Crystal	Symmetry	System	Functional	Remark	Result	experiment
LiHg3	#194	-	PET-OMat-S (machine-learned potential)	-	average volume per atom 23 Å³/atom	-
cubic Pt3Al	-	-1.6% (001) biaxial strain	DFT (r2SCAN)	-	density 17.52 g/cm3; average nearest-neighbor distance ⟨d_NN⟩ 2.707 Å; shortest Al–neighbor distance in the first coordination shell 2.707 Å; distance from aluminum to the furthest atom in its first coordination sphere 2.753 Å; strain along the (001) plane normal 1.709 %	unstrained Pt3Al (phase not stated): density 17.453 g/cm³ (X-ray)
Ru3SiGe4	#156	-2.25% equibiaxial strain in (0001), other strain components zero	SCAN	-	mean density of states in a window of roughly ±0.2 eV centred on E_F 0.668 states/eV per atom	-
TiHfCN	#123	-	PET-OMAD-S (machine-learned potential)	-	average volume per atom 11 Å³/atom	-
YSc2InN4	#160	-	PET-MAD-S 1.6 (machine-learned potential)	-	formation energy per atom -1.6 eV/atom	-
CdZnS2	#156	+1% (0001) biaxial strain	Stillinger-Weber (force field)	-	average volume per atom 22 Å³/atom	-
IrNiSi2	#99	-	PET-OMat-S (machine-learned potential)	-	formation energy per atom -0.5 eV/atom	-
RhCo	#187	+3% (0001) biaxial strain	DFT-PBEsol	-	average volume per atom 13 Å³/atom	-
MgHfO3	#161	-	HSE06@PBE	-	computed minimum vertical band gap 7.051 eV	-
matlockite-type BaFBr	-	-	DFT-PBEsol	-	average volume per atom 24 Å³/atom	volume 25.20 Å³/atom (diffraction)
Pb5SSe4	I4/mmm	-0.75% biaxial strain in the (110) plane	DFT-PBEsol	doubtful: the gap is so narrow that the bands may be crossed or inverted	computed E_gap 0.1 eV	-
TaPtS4	#10	at 0.5 GPa	r²SCAN+D3(BJ)	-	average volume per atom 20 Å³/atom	-
NaY2CuS4	Cmcm	+1.5% uniaxial strain along [001]	DFT-PBEsol	-	average volume per atom 21 Å³/atom	-
InNbO4	Cmmm	+3.6% biaxial strain in the (010) plane	GLLB-SC	-	computed minimum vertical band gap 4.079 eV	-
cubic perovskite RbCdF3	-	-	vdW-DF	-	lowest optical phonon frequency at Γ (imaginary shown as negative) 43.72 cm-1	-
CoNiI4	#12	+2% (100) biaxial strain	rev-vdW-DF2	-	magnetization M 0.5 μB/atom	-
ScAgC2	#129	at 2 GPa	DFT (LDA)	-	mean density of states in a window of roughly ±0.2 eV centred on E_F 0.208 states/eV per atom	-
Mg2CdZnO4	#156	-	RPBE	doubtful: it includes the strain energy of another functional's geometry	formation energy per atom -1.7 eV/atom	-
ScGa2In3N6	#12	uniaxial [001] strain of +2%	MACE-MPA-0 (machine-learned potential)	-	strain energy per atom 3.645 meV/atom; uniaxial stress (tension positive) 4.919 GPa	-
SiGe	#164	+1.5% (0001) biaxial strain	hybrid DFT (HSE06)	-	computed minimum vertical band gap 0.632 eV	-
Sn	Pm-3m	-	r²SCAN+D3(BJ)	doubtful	mean density of states in a window of roughly ±0.2 eV centred on E_F 0.536 states/eV per atom	-
K2Li8NbSbO10	#1	-	DFT-PBE	doubtful: it includes the strain energy of another functional's geometry	formation energy per atom -2.0 eV/atom	-
Ga5PAs4	#8	-	PBEsol+D3(BJ)	doubtful: it includes the strain energy of another functional's geometry	formation energy per atom -0.3 eV/atom	-
TaV3Si3Ge	#25	with the lattice vectors of TaTi3Si3Ge	DFT-PBE	-	mean density of states in a window of roughly ±0.2 eV centred on E_F 0.797 states/eV per atom	-